Computed values

formula & space group & case & observed & method & remark & result \\
\hline
Ir3Te5Se & Cm & -0.8% biaxial strain in the (010) plane & - & DFT-PBE & - & atomic volume 23.6 Å³ per atom \\
h-BN-type magnesium oxide & - & biaxially strained by -2.4% in the (11-20) plane & unstrained MgO (rocksalt, Fm-3m): highest zone-centre phonon = 396 cm⁻¹ (single crystal, 300 K, infrared spectroscopic ellipsometry) & SCAN & without LO-TO splitting & highest-frequency Γ mode without LO–TO splitting 608 cm⁻¹ \\
GeSi4C5 & I-4m2 & +2.4% uniaxial strain along [110], other dimensions held & - & DFT-PBEsol & doubtful & directionally averaged hole effective mass (harmonic mean) 0.454 m₀; E_strain 7.169 meV per atom \\
tetragonal Tl2Ba2CuO6 (Tl-2201) & I4/mmm, No. 139 & ε_[001] = -1%, uniaxial & unstrained Tl2Ba2CuO6 (Cmce): volume = 15.87 Å³/atom (diffraction) & PET-OMAD-S (machine-learned potential) & - & atomic volume 15.6 Å³ per atom \\
Sr2CuTeO6 & Fm-3m & - & - & MACE-MPA-0 (machine-learned potential) & - & incompressibility 116 GPa \\
trigonal BaCa2As2 & P-3m1, No. 164 & - & - & GW (G0W0 from PBE) & - & calculated direct gap Eg,dir 2.314 eV \\
tetragonal SnSi2Ge3 & I-4m2, No. 119 & - & - & DFT-PBEsol & without LO-TO splitting & highest-frequency Γ mode without LO–TO splitting 381 cm⁻¹ \\
WRuO4 & Cmmm & - & - & DFT-PBE & - & atomic volume 11.1 Å³ per atom \\
sphalerite (zinc sulphide) & - & uniaxial [001] strain of +1.6%, laterally clamped & unstrained ZnS (F-43m): highest zone-centre phonon = 277 cm⁻¹ (Raman scattering at room temperature) & Stillinger-Weber (force field) & without LO-TO splitting & highest-frequency Γ mode without LO–TO splitting 467 cm⁻¹ \\
Rb2TaNbO6 & Pm & on the lattice of K2TaNbO6 & - & BLYP & - & electron effective mass m* 0.44 m₀ \\
hexagonal AlB7P8 & P-6m2, No. 187 & at a pressure of 1.5 GPa & - & GFN1-xTB (tight binding) & doubtful: so small a gap may close between the k-points & calculated energy band gap 0.05 eV \\
rhombohedral SrSc2NbO6 & R32, No. 155 & at a pressure of 3 GPa & - & BLYP & - & atomic volume 13.2 Å³ per atom \\
rock-salt SrSe & Fm-3m & at 2 GPa & SrSe (Fm-3m) at ambient pressure: melting point = 1873 K (phase diagram) & DFT-r2SCAN & - & melting temperature 2868 K \\
ZnSnBr6 & - & 2D form, both in-plane lattice constants changed by +1% & - & DFT-r2SCAN & - & calculated energy band gap 2.50 eV \\
orthorhombic YHf2Zr & Pmm2, No. 25 & - & - & DFT-PBEsol & - & incompressibility 85 GPa \\
anatase-type ZrO2 & I41/amd & -2% biaxial strain in the (110) plane & unstrained ZrO2 (monoclinic, P21/c): smallest direct gap = 5.3 eV (electron energy loss spectroscopy) & DFT-HSE06 & - & calculated direct gap Eg,dir 5.680 eV \\
trigonal InGa2P2As & P3m1, No. 156 & at a pressure of 4 GPa & - & DFT-PBEsol & without LO-TO splitting & highest-frequency Γ mode without LO–TO splitting 372 cm⁻¹ \\
trigonal K2NaCl3 & P-3m1, No. 164 & P-3m1-type order, 17% pairs of dissimilar atoms & - & HSE06@PBE & - & calculated energy band gap 6.12 eV \\
tetragonal LiSc & P4/nmm, No. 129 & P4/nmm-type order, 50% pairs of dissimilar atoms & - & PET-OMat-S (machine-learned potential) & - & energy relative to the P4/nmm ordering with 17% unlike pairs 99.56 meV per atom \\
C15 MgZn2 & Fd-3m & -2% biaxial strain in the (001) plane & - & PET-OMAD-S (machine-learned potential) & - & E_strain 4.211 meV per atom; average of the two in-plane principal stresses (tension taken as positive) -2.175 GPa \\
orthorhombic GeO2 (germania) & C2221, No. 20 & (001) in-plane biaxial strain of +2%, no out-of-plane cell relaxation & unstrained GeO2 (rutile, P42/mnm): band gap = 4.6 eV & HSE06@PBE & - & calculated energy band gap 5.29 eV \\
rhombohedral ordered Zn0.5Cd0.5SnO3 & R3, No. 146 & - & - & DFT-PBEsol & - & calculated direct gap Eg,dir 1.124 eV \\
InI & - & sheet & - & DFT-PBE & - & VBM depth below vacuum 4.88 eV \\
Ga5P3As2 & Cm & - & GaAs0.4P0.6 (alloy, F-43m): band gap = 2.1 eV (300 K) & DFT-HSE06 & - & calculated energy band gap 2.10 eV \\
hexagonal MgTe (magnesium telluride) & P63mc, No. 186 & uniaxial [11-20] strain of +3%, laterally clamped & - & DFT-PBEsol & - & mean NN distance 2.811 Å; minimum first-shell distance around Mg 2.810 Å; distance from Mg to its farthest first-shell neighbor 2.826 Å \\
trigonal ordered Sn0.5Ge0.5 & P3m1, No. 156 & - & - & MS2 & - & DOS near EF (about ±0.2 eV) 0.100 states/eV per atom \\
orthorhombic LaBi2 & Cmmm, No. 65 & - & - & MACE-MPA-0 (machine-learned potential) & - & minimum optical phonon frequency ω_min at the Γ point (imaginary modes negative) 29.59 cm⁻¹ \\
cubic Y2C3 (yttrium sesquicarbide) & I-43d, No. 220 & ε_[111] = -1.5%, uniaxial & - & PET-OMat-S (machine-learned potential) & - & E_strain -0.011 meV per atom; longitudinal stress in uniaxial tension (+) or compression (−) -1.806 GPa \\
monoclinic GaAlNP & Cm, No. 8 & biaxially strained by -0.8% in the (001) plane & - & MACE-MPA-0 (machine-learned potential) & - & E_strain 0.958 meV per atom; average of the two in-plane principal stresses (tension taken as positive) -1.251 GPa \\
Heusler Co2MnSb & - & - & - & rSCAN & - & total magnetic moment per atom 1.50 Bohr magnetons per atom \\
hexagonal TaAl & P-6m2, No. 187 & - & - & optB86b-vdW & - & DOS near EF (about ±0.2 eV) 0.504 states/eV per atom; ⟨vF⟩ 5.741 10⁵ m/s \\
beta-gallium nitride & - & - & C11 = 285 GPa (4.7 K, picosecond acoustics); GaN (F-43m): Young's modulus = 293 GPa (film, Berkovich nanoindentation), C12 = 149 GPa (film, 515 nm, 295 K, surface Brillouin scattering), C44 = 157.7 GPa (film, 515 nm, 295 K, surface Brillouin scattering); GaN (P63mc): shear modulus = 118 GPa, Poisson's ratio = 0.183 (298 K) & PET-OMAD-S (machine-learned potential) & - & polycrystalline shear modulus in the Voigt-Reuss-Hill approximation 100.1 GPa; Young's modulus (Voigt–Reuss–Hill average) 253.3 GPa; single-crystal elastic constant C11 260.9 GPa; single-crystal elastic constant C12 138.9 GPa; single-crystal elastic constant C44 139.5 GPa; Hill-averaged Poisson ratio 0.265 \\